AgNiRu6 (P-6m2, hexagonal) by MACE-MPA-0 (machine-learned potential) => volume per atom 13.8 Å³/atom
La-123 (Ba2LaCu3O7) (Pmmm, orthorhombic), -0.8% biaxial strain in the (001) plane by PBEsol => volume per atom 13.4 Å³/atom
P2PbRu (R3m, rhombohedral), at 4 GPa by PBEsol => volume per atom 21.0 Å³/atom
lanthanum tantalate (LaTaO4) (P-4m2, tetragonal), at 4.5 GPa by PBEsol => volume per atom 12.0 Å³/atom; vs experimental value: LaTaO4 (Cmc21) at ambient pressure: volume 13.70 Å³/atom (diffraction)
ordered Sn0.25Si0.75O2 (Fmm2, orthorhombic), at 1 GPa by rigid-ion Morse (force field) => volume per atom 20.2 Å³/atom
Fe3PtPdNi (Amm2) by PBE => volume per atom 13.1 Å³/atom
Cu2O (Pn-3m), +1.5% biaxial strain in the (001) plane by PBE => volume per atom 13.4 Å³/atom; vs experimental value: unstrained Cu2O (Pn-3m): volume 12.96 Å³/atom (diffraction)
ordered In0.75Ga0.25S (I422, tetragonal), at 0.5 GPa by PET-OMat-S (machine-learned potential) => volume per atom 24.6 Å³/atom
AgNa5Te3 (P-62m, hexagonal) by PET-OMAD-S (machine-learned potential) => volume per atom 32.1 Å³/atom
rubidium niobate (RbNbO3) (P4mm, tetragonal) by PBE => volume per atom 17.0 Å³/atom; vs experimental value: RbNbO3 (P-1): volume 17.27 Å³/atom (diffraction)
GePb3 (P2/m, monoclinic) by optB88-vdW => volume per atom 29.4 Å³/atom
AlMn7Sc4 (P-3m1, trigonal), -2% uniaxial strain along [11-20] by PET-OMAD-S (machine-learned potential) => volume per atom 13.7 Å³/atom
B3 aluminum phosphide by PET-OMAD-S (machine-learned potential) => volume per atom 20.5 Å³/atom
tungsten diphosphide (WP2) (Pa-3, cubic) by PET-OMAD-S (machine-learned potential) => volume per atom 16.9 Å³/atom; vs experimental value: WP2 (Cmc21): volume 14.64 Å³/atom (diffraction)
W4MoC5 (Cm), at 5 GPa by PET-MAD-S 1.6 (machine-learned potential) => volume per atom 10.3 Å³/atom
InTe4V (P2_1/m, monoclinic), no spin by PBE+D3(BJ) => volume per atom 26.4 Å³/atom